First-principles data

[HSE06+D3] Au1 Ga2 [Fm-3m, cubic]: a = 5.999 Å; vs measured: a = 6.075 Å (fluorite type)
[r2SCAN+rVV10] cristobalite-like BPO4: a = 4.305 Å, lattice parameter c = 6.655 Å; vs measured: a = 4.34, c = 6.65 Å (tetragonal, ordered low-cristobalite superstructure, 293 K, powder X-ray diffraction with LaB6 standard)
[HSE06 hybrid DFT] Bi6Cu3S10I [Pnma]: a = 17.622 Å, lattice constant b = 4.003 Å, lattice parameter c = 27.500 Å; vs measured: a = 17.476, b = 4.008, c = 27.391 Å (296 K, diffraction, on the paper's own axes)
[PBE0] Cl2 Cr1 [Pnnm, orthorhombic]: a = 6.269 Å, lattice constant b = 6.911 Å, lattice parameter c = 3.459 Å; vs measured: a = 5.957, b = 6.621, c = 3.48 Å (diffraction, on the paper's own axes)
[BEEF-vdW] A-type La2O3: a = 3.951 Å, lattice parameter c = 6.237 Å; vs measured: a = 3.93, c = 6.12 Å (powder X-ray diffraction)
[RPBE] AuIn2 [Fm-3m]: a = 6.780 Å; vs measured: a = 6.52 Å (fluorite, 298 K)
[optB88-vdW] tetragonal LaC2 [I4/mmm, tetragonal]: a = 3.941 Å, lattice parameter c = 6.574 Å; vs measured: a = 3.93, c = 6.57 Å (CaC2 type)
[vdW-DF2] Cu3Au-type Pd3Sn: a = 4.188 Å; vs measured: a = 3.975 Å
[r2SCAN0] Ag3PO4 [P-43n]: a = 6.008 Å; vs measured: a = 6.01 Å (H2_1, diffraction)
[optB86b-vdW] α-BiB3O6 [C2]: a = 7.250 Å, lattice constant b = 4.857 Å, lattice parameter c = 6.529 Å, angle between the a and c axes = 104.72 °; vs measured: a = 7.116, b = 4.993, c = 6.508 Å (monoclinic, crystal structure from earlier work, on the paper's own axes)
[r2SCAN+D4] C2 La1 Ni1 [Amm2, orthorhombic]: a = 3.993 Å, lattice constant b = 4.528 Å, lattice parameter c = 6.101 Å; vs measured: a = 3.956, b = 4.563, c = 6.204 Å (on the paper's own axes)
[revPBE+D3] Bi2WO6 [Pca21]: a = 5.484 Å, lattice constant b = 16.494 Å, lattice parameter c = 5.474 Å; vs measured: a = 5.437, b = 16.43, c = 5.458 Å (diffraction, on the paper's own axes)